{"compound": "NbWZr2S8", "space_group": "P3m1", "system": "at 1 GPa", "method": "r²SCAN+D3(BJ)", "lattice constant a [Å]": 3.388, "lattice constant c [Å]": 24.19, "density [g/cm³]": 4.942, "mean distance to the nearest neighbour [Å]": 2.500, "shortest distance from S to its first shell of neighbours [Å]": 2.457, "longest distance from S to its first shell of neighbours [Å]": 2.536}
{"compound": "MnPd", "space_group": "P4/mmm", "system": "+2% biaxial strain in the (001) plane", "method": "GGA-PBEsol", "remark": "not the ground state", "lattice constant a [Å]": 2.968, "density [g/cm³]": 9.268, "mean distance to the nearest neighbour [Å]": 2.664, "shortest distance from Pd to its first shell of neighbours [Å]": 2.664, "longest distance from Pd to its first shell of neighbours [Å]": 2.968, "strain normal to the (001) plane [%]": -3.472, "expt.": "unstrained MnPd (P4/mmm): a = 2.877, c = 3.585 Å (diffraction)"}
{"compound": "MnPd7", "space_group": "Cmmm", "method": "GGA-PBEsol", "lattice constant a [Å]": 5.466, "lattice constant b [Å]": 10.94, "lattice constant c [Å]": 3.857, "density [g/cm³]": 11.51, "mean distance to the nearest neighbour [Å]": 2.705}
{"compound": "Pd5Ag", "space_group": "C2/m", "system": "biaxial ε∥ = -1%, (001) plane", "method": "r²SCAN", "lattice constant a [Å]": 4.786, "lattice constant b [Å]": 8.257, "lattice constant c [Å]": 4.876, "density [g/cm³]": 11.72, "mean distance to the nearest neighbour [Å]": 2.742, "shortest distance from Pd to its first shell of neighbours [Å]": 2.737}